Simulation summary

Pd4AgHg2 (space group Immm, #71) by PBEsol => longitudinal wave velocity of the polycrystalline aggregate 3.973 km s⁻¹, transverse acoustic velocity v_T in polycrystalline form 1.807 km s⁻¹, elastic Debye temperature θ_D 239.8 K
Y2FeC2 (space group C2/m, #12) by PBEsol => longitudinal wave velocity of the polycrystalline aggregate 5.833 km s⁻¹, transverse acoustic velocity v_T in polycrystalline form 3.183 km s⁻¹, elastic Debye temperature θ_D 427.9 K
MnFeCoNi (space group P3m1, #156) by PBEsol => longitudinal wave velocity of the polycrystalline aggregate 6.884 km s⁻¹, transverse acoustic velocity v_T in polycrystalline form 3.783 km s⁻¹, elastic Debye temperature θ_D 579.4 K
Cu3Au-type Pt3Pb by PET-OMat-S (machine-learned potential) => longitudinal wave velocity of the polycrystalline aggregate 3.482 km s⁻¹, transverse acoustic velocity v_T in polycrystalline form 1.467 km s⁻¹, elastic Debye temperature θ_D 190.0 K
BaSr2Zn3O6 (space group C2, #5) by PBEsol => longitudinal wave velocity of the polycrystalline aggregate 5.090 km s⁻¹, transverse acoustic velocity v_T in polycrystalline form 2.444 km s⁻¹, elastic Debye temperature θ_D 328.4 K
Rb2RuI6 (space group Fm-3m, #225) by MACE-MPA-0 (machine-learned potential) => longitudinal wave velocity of the polycrystalline aggregate 1.688 km s⁻¹, transverse acoustic velocity v_T in polycrystalline form 0.917 km s⁻¹, elastic Debye temperature θ_D 87.60 K
YScTi2V2Ir4 (space group C222, #21) by PBEsol (remark: doubtful: it relaxed to a cell whose proportions differ from the given one's by over 8%) => longitudinal wave velocity of the polycrystalline aggregate 4.809 km s⁻¹, transverse acoustic velocity v_T in polycrystalline form 2.143 km s⁻¹, elastic Debye temperature θ_D 275.8 K
La4Ru4AlGa (space group C2, #5) by PBEsol => longitudinal wave velocity of the polycrystalline aggregate 3.912 km s⁻¹, transverse acoustic velocity v_T in polycrystalline form 1.664 km s⁻¹, elastic Debye temperature θ_D 202.3 K
RbAgAu2Se2 (space group C2/m, #12) by SG4 => longitudinal wave velocity of the polycrystalline aggregate 1.762 km s⁻¹, transverse acoustic velocity v_T in polycrystalline form 1.021 km s⁻¹, elastic Debye temperature θ_D 110.0 K
Sn4Ge10SiC (space group P1) by GFN1-xTB (tight binding) => longitudinal wave velocity of the polycrystalline aggregate 3.891 km s⁻¹, transverse acoustic velocity v_T in polycrystalline form 2.162 km s⁻¹, elastic Debye temperature θ_D 249.6 K
Cu3CoSe4 (space group P-43m, #215) by MACE-MPA-0 (machine-learned potential) => longitudinal wave velocity of the polycrystalline aggregate 2.883 km s⁻¹, transverse acoustic velocity v_T in polycrystalline form 1.634 km s⁻¹, elastic Debye temperature θ_D 193.4 K
ZrSc2Ir6Co3 (space group C2/m, #12) by r2SCAN => longitudinal wave velocity of the polycrystalline aggregate 4.803 km s⁻¹, transverse acoustic velocity v_T in polycrystalline form 2.495 km s⁻¹, elastic Debye temperature θ_D 338.6 K
BaSrCu2Ge6 (space group Amm2, #38) by PBEsol => longitudinal wave velocity of the polycrystalline aggregate 4.346 km s⁻¹, transverse acoustic velocity v_T in polycrystalline form 2.445 km s⁻¹, elastic Debye temperature θ_D 298.3 K
Cs2GeBr6 (space group Fm-3m, #225) by PET-OMAD-S+D3(BJ) (machine-learned potential) => longitudinal wave velocity of the polycrystalline aggregate 2.507 km s⁻¹, transverse acoustic velocity v_T in polycrystalline form 1.434 km s⁻¹, elastic Debye temperature θ_D 151.8 K
Al3GaSb3As (space group R3m, #160) by r2SCAN => longitudinal wave velocity of the polycrystalline aggregate 4.906 km s⁻¹, transverse acoustic velocity v_T in polycrystalline form 2.829 km s⁻¹, elastic Debye temperature θ_D 309.3 K
half-Heusler ZrCoBi by MACE-MPA-0 (machine-learned potential) => longitudinal wave velocity of the polycrystalline aggregate 4.903 km s⁻¹, transverse acoustic velocity v_T in polycrystalline form 2.591 km s⁻¹, elastic Debye temperature θ_D 317.9 K; vs experiment: longitudinal speed of sound = 4.613 km/s (polycrystal, 295 K, ultrasonic speeds of sound), transverse speed of sound = 2.558 km/s (polycrystal, 295 K, ultrasonic speeds of sound), Debye temperature = 314 K (polycrystal, 295 K, from elastic constants, ultrasonic speeds of sound)
Y4Si3GeO14 (space group P21, #4) by PBEsol => longitudinal wave velocity of the polycrystalline aggregate 7.236 km s⁻¹, transverse acoustic velocity v_T in polycrystalline form 3.761 km s⁻¹, elastic Debye temperature θ_D 542.7 K
Be3ZnTeS3 (space group R3m, #160) by optPBE-vdW => longitudinal wave velocity of the polycrystalline aggregate 6.078 km s⁻¹, transverse acoustic velocity v_T in polycrystalline form 3.553 km s⁻¹, elastic Debye temperature θ_D 447.2 K
CsCl-type H4NF by HSE06 => longitudinal wave velocity of the polycrystalline aggregate 6.548 km s⁻¹, transverse acoustic velocity v_T in polycrystalline form 3.392 km s⁻¹, elastic Debye temperature θ_D 626.2 K
Ti3Ru3IrPt2Sn3 (space group Imm2, #44) by PBEsol => longitudinal wave velocity of the polycrystalline aggregate 5.185 km s⁻¹, transverse acoustic velocity v_T in polycrystalline form 2.632 km s⁻¹, elastic Debye temperature θ_D 351.9 K
Fe2Pd6Au (space group Fmmm) by PBEsol => longitudinal wave velocity of the polycrystalline aggregate 4.824 km s⁻¹, transverse acoustic velocity v_T in polycrystalline form 2.348 km s⁻¹, elastic Debye temperature θ_D 323.7 K
Zn6Se4TeS (space group C222, #21) by PBEsol => longitudinal wave velocity of the polycrystalline aggregate 4.355 km s⁻¹, transverse acoustic velocity v_T in polycrystalline form 2.320 km s⁻¹, elastic Debye temperature θ_D 272.5 K
In3Ga5Al2As2Sb8 (space group Pm, #6) by PET-OMat-S+D3(BJ) (machine-learned potential) => longitudinal wave velocity of the polycrystalline aggregate 3.928 km s⁻¹, transverse acoustic velocity v_T in polycrystalline form 2.144 km s⁻¹, elastic Debye temperature θ_D 230.4 K
Yb2Ni4As3P (space group Amm2, #38) by PBEsol (remark: doubtful: it relaxed to a cell whose proportions differ from the given one's by over 8%) => longitudinal wave velocity of the polycrystalline aggregate 4.543 km s⁻¹, transverse acoustic velocity v_T in polycrystalline form 2.395 km s⁻¹, elastic Debye temperature θ_D 323.3 K